ScNbO4 (C2/m) by DFT (LDA) (remark: doubtful: it includes the strain energy of another functional's geometry) -> formation enthalpy -3.46 eV per atom
WPtCd (P4/nmm) by DFT-r2SCAN (remark: without LO-TO splitting) -> maximum zone-center phonon frequency (no LO-TO splitting) 216 cm⁻¹
strontium telluride (P63/mmc), uniaxial ε_[11-20] = +2.4%, ε⊥ = 0 by vdW-DF-cx -> calculated band gap 1.96 eV; vs experiment: unstrained SrTe (Fm-3m): smallest direct gap = 3.6 eV (optical spectroscopy)
Ga4Al2PSb5 (P3m1) by r2SCAN+SOC -> calculated band gap 0.00 eV